Calculated properties

Ta₂La₃N₆ (I4/mmm) was studied in r2SCAN, where its cell volume per atom equals 15 A^3/atom. In the lab, it shows a volume of 15.38 Å³/atom (293 K, diffraction).
Tl₃BS₃ (R3m) was studied in r2SCAN+rVV10, where its cell volume per atom equals 25 A^3/atom. When Tl3BS3 (P21/m) is measured, the volume is 24.98 Å³/atom (diffraction).
Within r2SCAN, BaTa2O3(AsO4)2 (R-3c) is found to have a cell volume per atom of 15 A^3/atom.
Within r2SCAN, La6ThO10(O2) (C2/m) is found to have a cell volume per atom of 16 A^3/atom.